Simulation summary

PVO4 (#65) by DFT (r2SCAN) (remark: not the ground state; doubtful) -> volume 8.7 Å³ per atom [measured: PVO4 (Cmcm): volume = 10.65 Å³/atom (diffraction)]
CrVTe4 (P-6m2) by rev-vdW-DF2 -> largest spin moment on one atom 0.820 μB
Mg5SSe3Te (#44) by r2SCAN+rVV10 -> theoretical band gap 2.37 eV
AgCrSeTe (#160) by SevenNet-0 (machine-learned potential) -> shear modulus (Hill average) 8.29 GPa, Young's modulus (Hill average) 23.67 GPa, elastic constant C11 70.92 GPa, elastic constant C12 41.22 GPa, elastic constant C13 42.20 GPa, elastic constant C33 105.7 GPa